DFT results

Calculations on C8H6I4 (P-1) with r2SCAN+D3(BJ) yield a unit-cell parameter a of 4.445 angstrom, a unit-cell parameter b of 7.729 angstrom, a lattice parameter c of 9.275 angstrom, a crystal density of 3.342 g/cm^3, a nearest-neighbor distance averaged over all atoms of 1.390 angstrom and a d_min(H–first shell) of 1.083 angstrom.

Calculations on WMoIrRh (Pmmm) with DFT (r2SCAN) yield a volume per atom of 15 A^3/atom.

Calculations on MoP2 (C2/m) (-2.4% uniaxial strain along [001]) with DFT (r2SCAN) yield an average DOS within approximately ±0.2 eV of the Fermi level of 0.268 states/eV per atom, a ΔE vs. the undeformed cell of 8.508 meV atom⁻¹ and a σ (uniaxial, tension positive) of -7.376 GPa.

With DFT (r2SCAN), we obtain for LaAlRu₂O₆ (R3) (lattice fixed to that of LaScRu₂O₆) a computed energy band gap of 0.0 eV.

Calculations on Pb₃SnCd₂Te₆ (P3̄m1) with DFT (PBEsol) yield an average DOS within approximately ±0.4 eV of the Fermi level of 0.150 states/eV per atom.

With DFT (PBEsol), we obtain for RbCrS₂O₈ (P3̄) (lattice fixed to that of KCrS₂O₈) a nearest-neighbor distance averaged over all atoms of 1.636 angstrom and an average Rb-site bond length (6 nearest neighbors) of 2.898 angstrom.

Calculations on BaPbAu₂As₂ (P3̄m1) with PET-OMat-S (machine-learned potential) yield an elastic stiffness constant C44 of 24.73 GPa, a Voigt-Reuss-Hill Poisson ratio ν_VRH of 0.302, an aggregate compressional wave velocity V_P of 3.109 km/s, a shear sound speed (polycrystalline) of 1.657 km/s and a Debye temperature from elastic wave velocities of 185.4 K.

Calculations on Ni₅Ag₃In₄ (P3m1) (uniaxial strain ε = +4.5% along [112̄0]) with DFT (r2SCAN) yield an average Poisson strain of -1.711 %.

With DFT (r2SCAN), we obtain for 3R-ScCuO₂ (+1.5% isotropic strain within the (0001) plane) an average electron effective mass of 0.72 m_e.

With hybrid DFT (HSE06), we obtain for Ba4Zr3TiO12 (P4/mmm) (at 2 GPa) a computed minimum direct band gap of 3.411 eV.

Calculations on RbCrF3 (C2/m) with hybrid DFT (HSE06) yield a magnetic moment per atom of 0.8 μB per atom.

With hybrid DFT (HSE06), we obtain for Sr₂TeSeV₄O₁₆ (C2/m) (uniaxial strain ε = +1.5% along [100]) a computed energy band gap of 2.5 eV.

With DFT (r2SCAN), we obtain for Al₂Te₃ (I4₁md) (uniaxial strain ε = +1.2% along [110]) a ΔE vs. the undeformed cell of 0.287 meV atom⁻¹ and a σ (uniaxial, tension positive) of 0.227 GPa.

Calculations on Ge₄SeTe₃ (Pm) with rev-vdW-DF2 yield a volume per atom of 27 A^3/atom.

Calculations on FeCo3 (I4/mmm) with DFT (r2SCAN) yield an elastic stiffness constant C12 of 181.4 GPa, an elastic stiffness constant C13 of 190.4 GPa, an elastic stiffness constant C33 of 232.9 GPa, an elastic stiffness constant C44 of 133.4 GPa, a highest spin magnetic moment among all atomic sites of 2.874 Bohr magnetons and a Voigt-Reuss-Hill Poisson ratio ν_VRH of 0.355.

With DFT (r2SCAN), we obtain for Sr₃Au₂Zn₂As₄ (P3̄m1) a volume per atom of 24 A^3/atom.

With optB88-vdW, we obtain for K₂CdZnF₆ (Fm3̄m) (remark: doubtful: the differences between the cells may be largely numerical noise or rounding) a K_0 of 67 GPa.

Calculations on Ta₄Zr (I4/m) with EAM (force field) (remark: without LO-TO splitting) yield a maximum zone-center phonon frequency (no LO-TO splitting) of 185 cm-1.

Calculations on Sr₂IrPt₃Al₄ (P4̄m2) with DFT (LDA) (remark: doubtful: it includes the strain energy of another functional's geometry) yield a ΔE_f of -0.9 eV per atom.

Calculations on BaAg₂ZnPb (Imm2) with rev-vdW-DF2 (remark: doubtful: it includes the strain energy of another functional's geometry) yield a ΔE_f of -0.2 eV per atom.

Calculations on CrVHfN₃ (P3m1) with SevenNet-0 (machine-learned potential) yield a ΔE_f of -1.1 eV per atom.

With DFT (PBEsol), we obtain for Cd3MgS3Se (P4/mmm) a K_0 of 80 GPa.

With DFT (LDA), we obtain for RuPtPdCu (F4̄3m) an average DOS within approximately ±0.2 eV of the Fermi level of 1.423 states/eV per atom, a mean carrier speed at the Fermi energy of 2.126 10⁵ m/s, a near-E_F spin polarization of -17.69 % and a highest spin magnetic moment among all atomic sites of 1.168 Bohr magnetons.

With PET-OMat-S (machine-learned potential), we obtain for Heusler HfCo₂Sn (Fm3̄m) a volume per atom of 15 A^3/atom. When HfCo2Sn (Fm-3m) is measured, the volume is 15.03 Å³/atom (diffraction).